With DFT-LDA, we obtain for ErNi2As2 (I4/mmm) (remark: 4f moments left out) a net magnetic moment of 0.00 μB/atom. With r²SCAN, we obtain for tetragonal Ca3GeO5 (P4/nmm) a formation energy of -2.86 eV/atom. With HSE, we obtain for alpha-lithium amide (I-4) a calculated band gap of 4.88 eV. With r²SCAN, we obtain for tetragonal BaIr2B2(001) (I4/mmm) (another termination) a surface energy of 1.13 J/m2. With r2SCAN+rVV10, we obtain for ThTe2 (Immm) a formation energy of -1.41 eV/atom. With r2SCAN+rVV10 with independent particles and HSE06's gap, at long wavelengths, we obtain for hexagonal cesium cadmium phosphate (P63) (gap: HSE06, wavelength: 589, thickness: 500) a long-wave refractive index by independent particles of 1.63 and a long-wave birefringence by independent particles of 0.028. Calculations on orthorhombic SrSnS3(001) (Pnma) with r2SCAN+rVV10 yield an ionization energy of 6.60 eV. With r²SCAN, we obtain for LaTcSi (P4/nmm) a states at Fermi level of 0.53 per eV per atom. With r²SCAN, we obtain for PKU-5 (Al4B6O15) a formation energy of -2.88 eV/atom. With r2SCAN, we obtain for a crystal of GaP with magnesium doping of 10^18.1 per cm³, thermally annealed at 500 °C following 1000 °C growth at anion share 0.8 under hydrogen at 10^−2 bar (remark: in holes, at the solubility limit) a log10 of the doping limit per cm³ of 19.35. With counterpoise-corrected MP2/CBS with CCSD(T) correction for pairs, we obtain for simulated (HF)2(H2S) a share of the interaction beyond pairs of 18.3 %. With GGA-PBE, we obtain for B2 CoAl (Pm-3m) a calculated band gap of 0.00 eV. Measurements on it find a band gap of 0 eV (metallic, no gap). With GGA-PBEsol, we obtain for Ca3PBrCl2 (P4/mmm) a density of 2.73 g/cm³. Calculations on orthorhombic K7CuSc8Cl16F16 (Fmm2) with r²SCAN yield a density of 2.47 g/cm³, an energy above competing phases of 18 meV/atom and a cohesive energy of 4.72 eV/atom. Calculations on orthorhombic MgCu2Ag (Pmmn) with GGA-PBEsol yield a density of 7.56 g/cm³ and a states at Fermi level of 0.28 per eV per atom. Calculations on Pd/Cu/Ru(0001) (ε = −0.2%, T = 190 °C) with RPBE harmonic vibrations yield a M-CO stretch of atop CO of 376 cm⁻¹. Calculations on orthorhombic AcAlGe (Imma) with r²SCAN yield a volume of 26.5 Å³/atom. Calculations on cubic Au2CuAl(110) (Fm-3m) with r²SCAN yield a surface energy of 1.05 J/m2. With HSE (25% exact exchange, 33% in cubic BN) defect energies in mass action, we obtain for BAs doped to 10^18.78 cm⁻³ with beryllium and grown at 900 °C with the anion chemical potential a fraction 0.2 of the way from the anion-poor to the anion-rich limit (remark: in holes, at the solubility limit) a log10 of the doping limit per cm³ of 19.06. With r²SCAN, we obtain for orthorhombic AcPt2Ge (Cmcm) a density of 13.10 g/cm³, an energy above competing phases of -12 meV/atom, a cohesive energy of 5.76 eV/atom and a states at Fermi level of 0.50 per eV per atom. With HSE, we obtain for monoclinic Cu3Mg2TaO6 (C2/m) a calculated band gap of 3.06 eV. Calculations on TaSe2Br2 (P-1) with r2SCAN+rVV10 yield a formation energy of -0.82 eV/atom. Calculations on rhombohedral La2Ir3Pt (R-3m) with r²SCAN yield a density of 15.12 g/cm³, an energy above competing phases of 10 meV/atom, a cohesive energy of 6.69 eV/atom and a states at Fermi level of 0.63 per eV per atom. With r2SCAN+rVV10, we obtain for trigonal ZrGe2N4 (P-3m1) a formation energy of -0.68 eV/atom. Calculations on Cs2SnO3 (Cmcm) with vdW-DF-cx yield a volume of 20.9 Å³/atom. With r2SCAN+rVV10, we obtain for monoclinic Lu3SbSe6(010) (C2/c) an ionization energy of 5.69 eV. Calculations on RbNa2BaH5 (C2) with r²SCAN yield a formation energy of -0.37 eV/atom. With LDA, we obtain for As in Si(001) under Sb at Δμ = −0.65 eV a surface energy of 1.14 J/m², a clearing potential of -0.909 eV, a distance to a phase boundary of 0.26 eV and a segregation energy of -1.14 eV. With r²SCAN, we obtain for tetragonal TiPt2Al7 (I4/mmm) a density of 6.29 g/cm³, an energy above competing phases of 2 meV/atom, a cohesive energy of 4.87 eV/atom and a states at Fermi level of 0.32 per eV per atom. Calculations on tetragonal NdNi2As2 (I4/mmm) with r²SCAN yield a volume of 16.6 Å³/atom. Experiment gives NdNi2As2 (P4/nmm) a volume of 16.15 Å³/atom (diffraction). With r²SCAN, we obtain for monoclinic lithium tetrachlorogallate (P21/c) a net magnetic moment of 0.00 μB/atom. Calculations on orthorhombic IrB3S3 (Cmc21) with HSE yield a calculated least direct gap of 3.35 eV.